Computed values

CmH2I in R-3m / r2SCAN+rVV10 / mean Bader charge (Cm): 1.76 e / mean Bader charge (H): -0.60 e / mean Bader charge (I): -0.55 e
Sc5Ni2Ir in I4/mcm / DFT-r2SCAN / nearest neighbours (Ni–Ni): 2.26 Å / nearest neighbours (Sc–Ni): 2.59 Å / nearest neighbours (Sc–Ir): 2.80 Å
SiC3H9Cl in P2_1/m, No. 11 / r2SCAN+rVV10 / field gradient Vzz (Si): 9.17 ×10²¹ V/m² / field gradient's asymmetry (Si): 0.01 / field gradient Vzz (Cl): 16.7 ×10²¹ V/m² / field gradient's asymmetry (Cl): 0.01 / quadrupole coupling size (Cl): 33.0 MHz / highest NQR line (Cl): 16.5 MHz
NaYbS2 (sodium ytterbium sulfide) in R-3m, No. 166 / DFT-HSE06 / calculated band gap: 2.2 eV [experiment: band gap 2.7 eV (optical absorption)]